DFT results

formula; symmetry; experiment; functional; volume [Å^3/atom]
Tb3Fe5O12; Ia-3d; volume 12.02 Å³/atom (diffraction); r²SCAN+U; 12.0
Y2NiRuO6; P2_1/c; -; r2SCAN; 11.2
Ce2Zn; I4/mmm; -; r2SCAN; 27.9
MgAl2C2; P3m1; MgAl2C2 (P-3m1): volume 11.49 Å³/atom (298 K, diffraction); r2SCAN; 12.3
RuBe2; P6_3/mmc; -; r2SCAN; 9.5
Zn2Ni3SnO8; C2/m; -; r2SCAN; 10.6
Ti15OsS32; Cm; -; r2SCAN; 19.6
LiCl; P6_3mc; LiCl (Fm-3m): volume 17.00 Å³/atom (diffraction); r2SCAN; 20.4
Cs2Gd2Sb2Se9; C2/m; -; r²SCAN+rVV10; 30.2
CaZn2Ga; Amm2; -; r2SCAN; 18.9
Zn2CoTeO6; C2/c; -; r²SCAN+U; 11.5
MgIn2O4; Imma; -; r2SCAN; 12.5
Y2HfCu4Ge4; Immm; -; r2SCAN; 16.7
ZrReSi; P-62m; -; r2SCAN; 16.0
Hf2ZrGe2; Cmmm; -; r2SCAN; 19.0
BiMnO3; Pnma; -; r2SCAN; 11.9
ZnBeGe2N4; Pc; -; r2SCAN; 10.3
Zr2NiGe2; C2/m; -; r2SCAN; 16.9
GdFeO3-type NaPaO3; -; -; r²SCAN+rVV10; 14.3
Sc2Co2Al; Immm; -; r2SCAN; 15.8
VS2; P6_3/mmc; -; r²SCAN+rVV10; 17.5
Na2PtSe2; Cmc21; -; HSE06+D3; 20.8
Th2Cu3; Cmcm; -; r2SCAN; 20.7
CaZnF4; I4_1/a; volume 13.00 Å³/atom (diffraction); r²SCAN+rVV10; 12.4